Simulation summary

Ga2AlP3 (space group Cc), (010) surface, 11.6 Å film; HSEsol; calculated lowest direct bandgap 2.420 eV
hexagonal MgO (space group P6₃mc, No. 186); HSE06; calculated lowest direct bandgap 5.244 eV; vs experimental value: MgO (Fm-3m): band gap = 7.8 eV
tetragonal Ta₂AlO₆(100) (space group P4₂/mnm, No. 136), t_film = 9.3 Å; HSE06; calculated lowest direct bandgap 1.826 eV
trigonal Ca₃STe₂(11-20) (space group P-3m1, No. 164), t_film = 4.3 Å; r²SCAN; calculated lowest direct bandgap 2.894 eV
orthorhombic HgZn₂S₃(010) (space group Cmc2₁, No. 36), t_film = 10.2 Å; HSE12; calculated lowest direct bandgap 2.357 eV
rhombohedral Al₅As₂Sb₃ (space group R3m, No. 160); HSE06; calculated lowest direct bandgap 1.278 eV
monoclinic Cd₃Zn₂S₃Te₂(010) (space group Cm, No. 8), t_film = 8.3 Å; HSE06; calculated lowest direct bandgap 2.641 eV
monoclinic ZrWMoS₆ (space group Cm, No. 8), two-dimensional structure, layer count 2; HSE06+D3; calculated lowest direct bandgap 0.925 eV
YBiO2I2 (space group P4mm), sheet, 2 layers; HSEsol; calculated lowest direct bandgap 2.814 eV
ilmenite-type MgGeO₃(10-11) (space group R-3, No. 148), t_film = 4.1 Å; PBEsol; calculated lowest direct bandgap 3.044 eV; vs experimental value: bulk MgGeO3 (Pbca): optical gap = 5.68 eV (polycrystal, 295 K, diffuse reflectance)
trigonal SrMg₂F₆ (space group P-31m, No. 162); BLYP; calculated lowest direct bandgap 7.337 eV
YInGaN₃, film, in (100) orientation,, thickness ≈ 11 Å, indices referred to the ordered cell, Sb substituted for the outermost N; HSE06; calculated lowest direct bandgap 1.266 eV